rhombohedral bismuth selenide, -4.5% uniaxial strain along [0001] by HSE06+D3(BJ) => calculated band gap 0.36 eV; vs measured: unstrained Bi2Se3 (R-3m): band gap 0.3 eV (298 K)
Ag2Al2STeSe2 (C2, no. 5), +1% biaxial strain in the (001) plane by r²SCAN => lattice constant a 12.52 Å, unit-cell edge length b 6.068 Å, cell parameter along the c axis 5.996 Å, mass density 4.817 g cm⁻³, mean distance to the closest neighbouring atom 2.422 Å, minimum first-shell distance around Ag 2.552 Å
titanium tungsten boride Ti2WB6 (R-3m, no. 166) by r²SCAN => mass density 7.465 g cm⁻³, mean distance to the closest neighbouring atom 1.954 Å, lattice constant a 5.264 Å, cell parameter along the c axis 9.579 Å, mean distance d_avg of the 12 nearest atoms from the Ti site 2.371 Å
In3AlAsSb3 (P3m1, no. 156) by PET-OMAD-S (machine-learned potential) => single-crystal elastic constant C44 19.13 GPa, Poisson's ratio from the Hill-averaged bulk and shear moduli 0.296, theoretical Vickers hardness (H_v, empirical model) 3.268 GPa, v_L (polycrystal) 3.740 km s⁻¹, shear sound speed (polycrystalline) 2.013 km s⁻¹, Debye temperature from elastic constants 211.8 K
NaCdAsO4 (I-4, no. 82) by GGA-PBEsol => cell volume per atom 16.5 Å3/atom; vs measured: NaCdAsO4 (Pnma): volume 13.66 Å³/atom (293 K, diffraction)
Sc6SiGeC2 (Fm-3m, no. 225) by LDA => density of states N(E) averaged over approximately E_F ± 0.4 eV 0.450 states/eV per atom, Voigt–Reuss–Hill shear modulus 94.22 GPa, E_VRH 224.1 GPa, maximum zone-centre phonon frequency ω_max of the modelled cell 592.6 cm⁻¹, Poisson's ratio from the Hill-averaged bulk and shear moduli 0.189, v_L (polycrystal) 7.850 km s⁻¹
ScRuGa5 (P4/mmm) by HISS => calculated band gap 0.00 eV
scandium copper yttrium oxide ScCu2YO4 (P-3m1, no. 164) by PET-OMat-S (machine-learned potential) => incompressibility 124 GPa